Computed values

* SiGe5N8 in Pm, #6, uniaxial [010] strain of -1.5%, laterally clamped: HSE06@PBE theoretical Eg 4.15 eV
* Ti5Ga4 in P63/mcm, #193, (0001) biaxial strain, ε = -1.6%: PET-MAD-S 1.6 (machine-learned potential) volume per atom 15.5 Å^3/atom [expt.: unstrained Ti5Ga4 (P63/mcm): volume 16.21 Å³/atom (diffraction)]
* MnVAsSb in P3m1, #156, under 2 GPa pressure: DFT-PBE net magnetic moment μ 0.88 Bohr magnetons per atom
* Si3C2Ge in Cmc21, #36: TPSS (remark: doubtful) electronic density of states near the Fermi level (within about 0.4 eV) 0.203 states/eV per atom
* VWSe4, sheet: DFT-r2SCAN electron work function 5.59 eV
* YLuSbBi in R3m, #160: PBEsol+SOC (remark: doubtful: it includes the strain energy of another functional's geometry) enthalpy of formation -0.96 eV per atom
* HfMo3N4 in P-3m1, #164, shear strain of +6.75% between the [1-100] and [0001] directions: DFT-PBE electronic density of states near the Fermi level (within about 0.2 eV) 0.371 states/eV per atom
* wurtzite CdTe in P63mc, #186: PET-OMat-S (machine-learned potential) minimum optical phonon frequency ω_min at the Γ point (imaginary modes negative) 28.00 cm⁻¹
* Cs4HFCl2 in Cmmm, #65: WC volume per atom 30.7 Å^3/atom
* TaVRu2 in P4/mmm, #123, (001) biaxial strain, ε = -1.5%: DFT-PBEsol electronic density of states near the Fermi level (within about 0.2 eV) 0.868 states/eV per atom, average vF 3.907 10⁵ m/s, average in-plane normal stress (+ tensile, − compressive) -5.270 GPa
* VNbO4 in P-421m, #113: DFT-PBEsol lattice parameter a 4.678 Å, c lattice constant 5.896 Å, density 5.349 g cm⁻³, mean nearest-neighbour (NN) spacing 1.964 Å, smallest first-neighbour distance of niobium 1.955 Å, maximum first-shell Nb–neighbour separation r_max 2.037 Å
* RbBaInP2 in P-4m2: PET-MAD-S 1.6 (machine-learned potential) (remark: without LO-TO splitting) highest Γ-point phonon frequency 262 cm⁻¹
* CaZnO2 in R-3m, at 12 GPa: DFT-PBEsol lattice parameter a 3.153 Å, c lattice constant 14.82 Å, density 5.369 g cm⁻³, mean nearest-neighbour (NN) spacing 2.171 Å, Ca-site bond length averaged over the 6 nearest neighbours 2.263 Å
* InGaSe2, 2D sheet, uniaxial ε = +3.2% along the shortest lattice translation: HSE06@PBE (remark: doubtful) electron affinity (EA) 4.03 eV
* NaLiAs2Se4 in Cm, +2% uniaxial strain along [010], other dimensions held: PET-OMAD-S (machine-learned potential) energy relative to the unstrained structure 2.370 meV per atom, σ_uniaxial (tensile > 0) 1.662 GPa
* VSi2 in Cmcm, #63: DFT-PBE electronic density of states near the Fermi level (within about 0.2 eV) 0.556 states/eV per atom
* W3MoO12 in P4: PBE0@PBE theoretical minimum direct band gap 2.979 eV
* Sb2SeTe2, sheet, +1% uniaxial strain along a shortest lattice vector: PBE+D3(BJ)+SOC theoretical Eg 0.50 eV
* MgB2C2 in P-3m1, #164: DFT-PBE theoretical minimum direct band gap 2.852 eV
* Mo4SSe3Te4 in P3m1, #156: PET-OMat-S+D3(BJ) (machine-learned potential) minimum optical phonon frequency ω_min at the Γ point (imaginary modes negative) 17.65 cm⁻¹
* rhombohedral CrCl3: DFT (LDA) largest atomic spin magnetic moment 3.121 μB [expt.: ordered moment 2.86 μB (for Cr, at 5.5 K, by neutron diffraction, on a single crystal)]
* LiScN2I2 in P21/c, #14: PET-MAD-S 1.6 (machine-learned potential) (remark: without LO-TO splitting) highest Γ-point phonon frequency 1885 cm⁻¹
* eta-AuSn4 in Ccce: vdW-DF enthalpy of formation 0.03 eV per atom [expt.: AuSn4 (phase not stated): formation enthalpy -9.25 kcal/mol (298.15 K)]
* ThRu2Ge2 in I4/mmm, #139, uniaxial [110] strain of +1.6%: DFT-PBEsol (remark: without LO-TO splitting) highest Γ-point phonon frequency 288 cm⁻¹
* gaspéite (NiCO3), (0001)-layered antiferromagnetic order: DFT-PBEsol largest atomic spin magnetic moment 1.527 μB [expt.: NiCO3 (R-3c): ordered moment 1.9 μB (for Ni, at 4.5 K, by neutron diffraction, on a powder)]
* AlGaN2 in R-3m, #166, keeping the ScGaN2 lattice: PW91 theoretical minimum direct band gap 1.534 eV
* WC-type TaAs: DFT-PBE electronic density of states near the Fermi level (within about 0.2 eV) 0.141 states/eV per atom
* LiNiO2 in C2/m, #12, under 10 GPa pressure: DFT-PBE electronic density of states near the Fermi level (within about 0.2 eV) 0.609 states/eV per atom, average vF 1.650 10⁵ m/s, spin polarization near the Fermi level 100 %, largest atomic spin magnetic moment 0.779 μB
* CrSnO4 in Cmmm, #65: MACE-MPA-0 (machine-learned potential) volume per atom 11.3 Å^3/atom
* CuSO4 in F-43m, #216: PBE+D3(BJ) enthalpy of formation -0.91 eV per atom [expt.: CuSO4 (chalcocyanite, Pnma): formation enthalpy -184.36 kcal/mol]
* CaLa2Ti in P-3m1, #164: PET-OMAD-S (machine-learned potential) (remark: without LO-TO splitting) highest Γ-point phonon frequency 183 cm⁻¹
* Nb3VSe4Te4 in P3m1, #156, (10-10) biaxial strain, ε = +1%: DFT-PBE largest atomic spin magnetic moment 1.144 μB